Simulation summary

r2SCAN gives CsCuCdS2 in I-4m2 an electronic permittivity of 5.12. Experimentally, TlGaSe2 (C2/c) has an electronic permittivity of 7.84 (in the basal plane, 300 K, Wemple-DiDomenico fit to the visible and near-infrared index). r2SCAN gives thallium gallium selenide in I4/mcm an electronic permittivity of 8.51.